Computed values

stannite Cu2HgSnSe4 [I-42m, No. 121], -2% isotropic strain within the (001) plane by PBEsol → average volume per atom 24.0 Å3/atom; vs expt.: unstrained Cu2HgSnSe4 (I-42m): volume 24.25 Å³/atom (diffraction)